Task: estimate the r2SCAN meta-GGA result for K₂SnF₆ (P31c) (remark: without LO-TO splitting).
Answer: top zone-centre optical mode 578 1/cm

Task: estimate the r2SCAN+rVV10 result for Na2BiCuBr6 (R3) (remark: without LO-TO splitting).
Answer: top zone-centre optical mode 193 1/cm

Q: What does r2SCAN+rVV10 give for Zn₂(TeO₃)Br₂ (Pccn) (remark: without LO-TO splitting)?
A: The top zone-centre optical mode is 788 1/cm.

Q: What does r2SCAN+rVV10 give for Ba₃Hf₃GeS₁₀ (P1̄) (remark: without LO-TO splitting)?
A: The top zone-centre optical mode is 446 1/cm.

Q: What does HSE06 hybrid DFT give for MgC₂O₄ (P2₁/c) (remark: without LO-TO splitting)?
A: The top zone-centre optical mode is 1705 1/cm.

Task: estimate the r2SCAN meta-GGA result for TlNdS₂ (Fd3̄m) (remark: without LO-TO splitting).
Answer: top zone-centre optical mode 261 1/cm

Q: What does r2SCAN meta-GGA give for RbHfF₅ (P2₁2₁2₁) (remark: without LO-TO splitting)?
A: The top zone-centre optical mode is 625 1/cm.

Q: What does r2SCAN+rVV10 give for KNbB₂O₆ (Pmn2₁) (remark: without LO-TO splitting)?
A: The top zone-centre optical mode is 1506 1/cm.

Q: What does r2SCAN meta-GGA give for Sm3NbO7 (C2221) (remark: without LO-TO splitting)?
A: The top zone-centre optical mode is 830 1/cm.

Task: estimate the r2SCAN meta-GGA result for Sn₂TeI₂ (P3̄m1) (remark: without LO-TO splitting).
Answer: top zone-centre optical mode 138 1/cm

When BiSeI (Pnma) is measured, the highest zone-centre phonon is 181 cm⁻¹ (film, Raman).
Task: estimate the r2SCAN+rVV10 result for BiSeI (C2/m) (remark: without LO-TO splitting).
Answer: top zone-centre optical mode 178 1/cm

Task: estimate the r2SCAN+rVV10 result for IrSi₃P₃ (Cm) (remark: without LO-TO splitting).
Answer: top zone-centre optical mode 553 1/cm